ordered In0.5Ga0.5N [Pmn21], +1% biaxial strain in the (001) plane | PBE | theoretical energy band gap 0.29 eV; vs lab value: In0.5Ga0.5N (alloy, wurtzite, P63mc): band gap 1.75 eV (film, 295 K, optical absorption)
WC-type niobium(III) nitride [P-6m2] | CHGNet 0.3.0 (machine-learned potential) | bulk modulus B 347 GPa; vs lab value: NbN (hexagonal epsilon-NbN, P63/mmc): bulk modulus 373.3 GPa (ceramic, 300 K, ultrasonic interferometry)
ordered CdS0.5Se0.5 [P3m1], +2.25% biaxial strain in the (0001) plane | Stillinger-Weber (force field) | lowest Γ-point phonon frequency excluding acoustic modes (imaginary reported as negative) 83.81 cm-1
InBNSb [P3m1], +1.2% biaxial strain in the (0001) plane | r2SCAN | lattice parameter a 3.664 Å | lattice parameter c 6.108 Å | volumetric mass density 6.113 g/cm3 | mean nearest-neighbour distance 1.910 Å | shortest Sb nearest-neighbour distance 2.329 Å | maximum distance from Sb to its first-shell neighbors 2.329 Å
IrCS4 [P21/c] | PBEsol | shortest C nearest-neighbour distance 1.573 Å | maximum distance from C to its first-shell neighbors 1.573 Å
ordered Hg0.5Zn0.5Te [P-4m2] | PET-OMat-S (machine-learned potential) | average volume per atom 33.1 Å^3/atom
FeLiS2O8 [C2/m] | PBE | maximum local spin moment 4.015 Bohr magnetons; vs lab value: FeLiS2O8 (P21/c): ordered moment 4.33 μB (for Fe, 1.85 K, neutron powder diffraction)
Bi4PO4I [C2/m] | PBE | electron effective mass m* 0.17 m_0
Hg3CdSTe3 [Pmm2], +2.25% uniaxial strain along [100], other dimensions held | PBE | lowest Γ-point phonon frequency excluding acoustic modes (imaginary reported as negative) 11.03 cm-1
NbTaAl2S8 [C2] | PBEsol | electron effective mass m* 0.74 m_0
Pd2LiAg3H4 [Amm2] | PBE | density of states within about 0.2 eV of the Fermi energy 0.146 states/eV per atom
ordered Ge0.3Si0.7 [R3m] | HSEsol | theoretical smallest valence-to-conduction band gap at the same k-point 1.663 eV
PtZrSe4 [P2/m] | LDA (remark: doubtful: it includes the strain energy of another functional's geometry) | heat of formation -0.78 eV per atom
hafnium(IV) silicate [I41md] | HSE06 | theoretical energy band gap 5.10 eV; vs lab value: HfSiO4 (amorphous): band gap 6.0 eV
GeTiO3 [P4mm] | PBEsol (remark: doubtful) | electron effective mass m* 1.16 m_0
ordered Cd0.5Hg0.5Se [R3m] | BLYP | average volume per atom 32.1 Å^3/atom
Hf3ZrO8 [P-1], P-1 order with 41% unlike pairs | PBEsol | theoretical energy band gap 3.80 eV
TaNbBi2 [Imm2] | PBEsol (remark: without LO-TO splitting) | top zone-centre optical mode 214 cm-1
Y2La4O9 [C2/m], -0.8% biaxial strain in the (001) plane | r2SCAN | theoretical energy band gap 4.24 eV
Mo4S5SeTe2 [Cm], +1.5% biaxial strain in the (100) plane | rev-vdW-DF2 | average volume per atom 20.7 Å^3/atom
V3TaO8 [Amm2] | MACE-MPA-0 (machine-learned potential) | average volume per atom 13.1 Å^3/atom
HgK2O2 [I4/mmm], +1% uniaxial strain along [110] | PBEsol (remark: without LO-TO splitting) | top zone-centre optical mode 616 cm-1
ordered Ta0.375Nb0.625N [Pm], at 16 GPa | PBEsol | density of states within about 0.4 eV of the Fermi energy 0.190 states/eV per atom
In4PAsSb2 [I-4], +1.5% biaxial strain in the (001) plane, other dimensions held | LDA | elastic strain energy 4.782 meV per atom | average in-plane stress (tensile positive) 1.693 GPa